DFT results

Crystal	Symmetry	System	Method	Remark	Result	experimental value
BaAs₃	No. 14	-	DFT-PBEsol	-	median ħω of optical transitions 2.748 eV	-
C₄HP₅	No. 14	-	rVV10	-	cell volume per atom 18.2 Å³/atom	-
VAu₇	No. 139	-	WC	-	electronic density of states near the Fermi level (within about 0.2 eV) 0.595 states/eV per atom; spin polarisation near the Fermi level 53.40 %; largest local magnetic moment (spin contribution) 2.410 Bohr magnetons	-
InAl₄NSb₄	No. 160	-	DFT-r2SCAN	-	electronic density of states near the Fermi level (within about 0.2 eV) 0.109 states/eV per atom	-
WRhNi2	P4/mmm	on the lattice of TaRhNi2	r2SCAN+rVV10	-	magnetic moment per atom 0.22 Bohr magnetons per atom	-
Sn3Si4C3	R3m	-	revTPSS	doubtful: it includes the strain energy of another functional's geometry	formation enthalpy 0.55 eV atom⁻¹	-
Rb₂VCl₂Br₄	No. 139	spin spiral, turn angle 120°	DFT (LDA)	-	electronic density of states near the Fermi level (within about 0.4 eV) 0.459 states/eV per atom; largest local magnetic moment (spin contribution) 0.898 Bohr magnetons; relative energy (FM start = 0) 15.40 meV per V atom	-
AgCd₂SbSe₄	No. 8	-	mBJ	-	theoretical minimum direct energy gap 1.477 eV	-
cubic indium mononitride	-	+2.25% [110]/[001] shear strain	rVV10	-	theoretical bandgap 0.00 eV	unstrained InN (zincblende, F-43m): band gap = 0.61 eV (direct)
Hf2Co6B	Fm-3m	-	DFT-r2SCAN	-	magnetic moment per atom 0.32 Bohr magnetons per atom	-
Zn2CdSnO4	Imm2	-	DFT-PBEsol	-	hole effective mass (harmonic mean over directions) 0.394 m₀	-
AlIn₂Sb₃	No. 44	-	DFT-PBEsol	-	theoretical bandgap 0.00 eV	-
C₈H₅FN₂O₆	No. 2	-	HSE06+D3(BJ)	-	theoretical bandgap 3.93 eV	-
Ag₂AuCu₅	No. 65	-	MACE-MPA-0 (machine-learned potential)	-	cell volume per atom 14.4 Å³/atom	-
coesite (SiO2)	C2/c	+0.8% biaxial strain in the (010) plane	Vashishta (force field)	-	cell volume per atom 11.9 Å³/atom	unstrained SiO2 (C2/c): volume = 11.45 Å³/atom (diffraction)
NaNbWO₆	No. 113	-	DFT-PBEsol	-	absorption edge at α = 10 μm⁻¹ 3.133 eV; reflectance at 589 nm 20.31 %; index of refraction at 589 nm 2.641; optical constant k at λ = 589 nm 0.000; index of refraction at 193 nm 1.595; optical constant k at λ = 193 nm 0.801	-